DFT results

We ran r²SCAN on the neutral point defect Ga_i in GaAl5P2Sb4 (space group Cm, #8) (36-atom cell) and found that its calculated max. energy gap near E_F is 0.856 eV and its calculated HOMO-LUMO energy gap ΔE_HL is 0.000 eV.
We ran r²SCAN on the point defect Sn_Fe in iron niobium oxide (FeNbO4) (space group F222, #22) (1 in 8) (remark: doubtful: the moment doesn't fit the electron count, so bands are partly filled on this k-mesh) and found that its calculated max. energy gap near E_F is 1.470 eV and its calculated HOMO-LUMO energy gap ΔE_HL is 0.000 eV. When undoped FeNbO4 (phase not stated) is measured, the optical gap is 2.05 eV (indirect, photoelectrolysis quantum efficiency).
When rock-salt CaSe (space group Fm-3m, #225) is calculated with HSE06@PBE, the calculated max. energy gap near E_F is 3.071 eV and the calculated HOMO-LUMO energy gap ΔE_HL is 3.071 eV. In the lab, it shows a band gap of 3.85 eV.
When 4H-SiC is calculated with PBE+D3(BJ), the calculated max. energy gap near E_F is 2.470 eV and the calculated HOMO-LUMO energy gap ΔE_HL is 2.470 eV. Experimentally, it has a band gap of 3.26 eV (4H polytype).
When the point defect S_Se (next to 3 W) in molybdenum tungsten selenide (MoWSe4) (space group P-6m2, #187) (1 in 16) is calculated with GFN1-xTB (tight binding), the calculated max. energy gap near E_F is 1.134 eV and the calculated HOMO-LUMO energy gap ΔE_HL is 1.134 eV. As measured, Mo0.5W0.5Se2 (monolayer, P63/mmc) has an optical gap of 1.57 eV (monolayer, 300 K, photoluminescence).
We ran HSE06 on a sheet of molybdenum telluride (MoTe2) and found that its calculated max. energy gap near E_F is 1.732 eV and its calculated HOMO-LUMO energy gap ΔE_HL is 1.732 eV.
We ran GGA-PBE on NaSrIn3P4 (space group P-43m) and found that its calculated max. energy gap near E_F is 0.267 eV and its calculated HOMO-LUMO energy gap ΔE_HL is 0.267 eV.
We ran GGA-PBEsol on scandium bismuth oxide (Sc3BiO6) (space group R3, #146) and found that its calculated max. energy gap near E_F is 3.014 eV and its calculated HOMO-LUMO energy gap ΔE_HL is 3.014 eV.
When Al substituting for Si in Mg2GeSiO6 (space group R3) (1 in 4) is calculated with LDA (remark: doubtful: the moment doesn't fit the electron count, so bands are partly filled on this k-mesh), the calculated max. energy gap near E_F is 4.272 eV and the calculated HOMO-LUMO energy gap ΔE_HL is 0.000 eV.
When the point defect F_O in tetragonal GeO2 (1 in 16) is calculated with TPSS, the calculated max. energy gap near E_F is 1.249 eV and the calculated HOMO-LUMO energy gap ΔE_HL is 0.000 eV. When undoped GeO2 (rutile, P42/mnm) is measured, the band gap is 4.6 eV.
When alpha-quartz SiO2 (space group P3_121, #152) is calculated with PBE+D3, the calculated max. energy gap near E_F is 5.789 eV and the calculated HOMO-LUMO energy gap ΔE_HL is 5.789 eV. Experiment gives SiO2 (P3121) a band gap of 9.0 eV (quartz, approximate).
We ran GGA-PBE on the point defect Ge_Ga (site 2 of 2) in indium gallium aluminum nitride (InGa2Al3N6) (space group Cm, #8) (1 in 6) and found that its calculated max. energy gap near E_F is 1.835 eV and its calculated HOMO-LUMO energy gap ΔE_HL is 0.000 eV.